Computed values

Bi<sub>4</sub>Nb<sub>2</sub>O<sub>11</sub>(010) surface (space group #2), terminated by BiO over O / r2SCAN / surface energy per unit area: 0.56 J/m^2
CuAlTeSe (space group I212121), (101) surface, ending in Se over Al, from the bulk band edges / r2SCAN / VBM depth below vacuum: 5.38 eV
sinoite (disilicon dinitride oxide), substitutional indium impurity at the silicon site (In<sub>Si</sub>) / HSE06 (remark: further charges may be stable) / (1+/0) donor level above the valence band: 0.07 eV / (1+/0) donor level below the conduction band: 6.52 eV / (0/1-) acceptor level above the valence band: 0.82 eV / (0/1-) acceptor level below the conduction band: 5.77 eV
K<sub>2</sub>HgCl<sub>4</sub>·H<sub>2</sub>O(001) surface (space group #55), terminated by K<sub>2</sub>Cl<sub>2</sub> over 2 H, from the bulk band edges / HSE06 / VBM depth below vacuum: 6.42 eV
ZnAl2GeN4 (space group I-42m), Ni on Zn's site, in equilibrium with the phases into which the crystal would decompose / r2SCAN with HSE06 band edges (remark: further charges may be stable) / E<sub>form</sub> at the VBM (q = +2): 2.22 eV / E<sub>form</sub> at the VBM (q = +1): 1.29 eV / E<sub>form</sub> at the VBM (q = 0): 2.72 eV / E<sub>form</sub> at the VBM (q = -1): 6.19 eV / E<sub>form</sub> at the VBM (q = -2): 10.99 eV
ferroelectric orthorhombic hafnium(IV) oxide, substitutional tantalum impurity at the hafnium site next to a substitutional scandium impurity at the hafnium site (Ta<sub>Hf</sub>–Sc<sub>Hf</sub>) / PBE0 (remark: some electrons of Sc_Hf–Ta_Hf(-6) may be the host's own; Sc_Hf–Ta_Hf(-6) may not be converged; some electrons of Sc_Hf–Ta_Hf(-8) may be the host's own; Sc_Hf–Ta_Hf(-8) may not be converged) / (6-/8-) transition level above the valence band: 6.34 eV
(001) Fe1 Mo1 O6 Sr2 surface (space group I4/m), outermost layer Sr2O2, subsurface FeMoO4 / r2SCAN / workfunction: 1.83 eV
BaIr<sub>2</sub>P<sub>2</sub> (space group #139) / r2SCAN / ΔH<sub>f</sub>: -0.98 eV per atom
zinc monoselenide, zinc divacancy (Va<sub>Zn</sub>–Va<sub>Zn</sub>) / HSE06 (remark: v_Zn–v_Zn can rearrange into a lower defect; shallow levels aren't counted) / minimum stable charge: -4 e
HfCo3B2 (space group P6/mmm), (0001) surface, ending in half a plane of HfB2 over 3 Co / r2SCAN / surface energy per unit area: 3.52 J/m^2
Sc<sub>3</sub>MgO(110) surface (space group #221), terminated by half a plane of Sc over ScMgO / r2SCAN / workfunction: 3.44 eV
K<sub>6</sub>MgO<sub>4</sub>(21-30) surface (space group #186), terminated by K over K (out of KMgO), K, half a plane of O, half a plane of O, 2 K, half a plane of O, MgO (out of KMgO) and K / r2SCAN (remark: The ionisation energy lies outside the usual range, so it may be wrong) / surface energy per unit area: 0.35 J/m^2
BiKP2S7(100) surface (space group P21/c, no. 14), outermost layer KS2, subsurface S / r2SCAN+rVV10 / mean in-plane tensile surface stress: -0.1 N/m
KGdGeS<sub>4</sub>(10-4) surface (space group #4), terminated by K (out of K<sub>2</sub>Gd<sub>2</sub>) over S, half a plane of K<sub>2</sub>Gd<sub>2</sub>, Ge, 3 S, S, 3 S, Ge, KGd<sub>2</sub> (out of K<sub>2</sub>Gd<sub>2</sub>) and Ge / r2SCAN+rVV10 / surface relaxation Δz of the outer K atoms (relative to the slab center, outward positive): -0.19 Å
α-niobium hemicarbide (space group #62), dilute substitutional magnesium impurity at the niobium site (Mg<sub>Nb</sub>) / r2SCAN (remark: with a chemical potential of -0.29 eV for the replaced atom) / impurity solution energy relative to its pure element: 1.81 eV
VPd<sub>2</sub>(001) surface (space group #71), terminated by Pd over V / r2SCAN / surface energy per unit area: 1.87 J/m^2
dysprosium oxide fluoride (space group #166), excess electron self-trapped as a small polaron / r2SCAN (remark: the carrier may be free) / polaron self-trapping energy: 0.67 eV / energy level below the conduction band minimum: 1.88 eV / strain energy of the distorted lattice: 1.21 eV
alpha-quartz SiO2 (space group P3221), C on Si's site next to F on O's site / HSE06 / binding energy of the complex (positive means attraction) for E<sub>F</sub> at the VBM: 1.31 eV / binding energy of the complex (positive means attraction) for E<sub>F</sub> at midgap: 2.11 eV
chalcopyrite CuBS<sub>2</sub>, substitutional chlorine impurity at the sulfur site (Cl<sub>S</sub>), at the allowed chemical potentials that minimize its formation energy / r2SCAN with HSE06 band edges / E<sub>form</sub> at the VBM (q = +1): 0.59 eV / E<sub>form</sub> at the VBM (q = -1): 5.02 eV
Sr<sub>2</sub>ZnO<sub>3</sub> (space group #62), interstitial strontium (Sr<sub>i</sub>) / DD-RSH-CAM (remark: further charges may be stable) / (2+/1+) double donor level above the valence band: 5.67 eV / (2+/1+) double donor level below the conduction band: 0.11 eV / (1+/0) donor level above the valence band: 5.75 eV / (1+/0) donor level below the conduction band: 0.03 eV
Hf<sub>2</sub>TiS<sub>6</sub> (space group #12) / r2SCAN+rVV10 with HSE06 band edges (remark: only lower bounds) / E<sub>C</sub> − E<sub>F</sub> at the n-type dopability limit: -0.45 eV
MnCl<sub>2</sub>·H<sub>2</sub>O (space group #62) / r2SCAN+U+rVV10 / ΔH<sub>f</sub>: -1.38 eV per atom; vs expt.: formation enthalpy = -789.6 kJ/mol for MnH2Cl2O (298 K, quoted from the National Bureau of Standards tables)
Ba4PtTi2O10 (space group Cmce), O vacancy, site 8f at 0 0.23 0.35 / r2SCAN with HSE06 band edges (remark: further charges may be stable) / unpaired-electron count n<sub>unp</sub> at a net charge of +2: 0.00 / unpaired-electron count n<sub>unp</sub> at a net charge of +1: 1 / unpaired-electron count n<sub>unp</sub> at a net charge of 0: 0.00
(Ag<sub>x</sub>Cu<sub>1−x</sub>)<sub>2</sub>ZnSiS<sub>4</sub> (x = 0.75) (space group #7), substitutionally disordered alloy / r2SCAN / enthalpy of mixing: 8.8 meV/atom / regular solution parameter Ω: 0.188 eV per shared site / density: 4.30 g cm⁻³ / volume in excess of the Vegard's law prediction: -0.1 %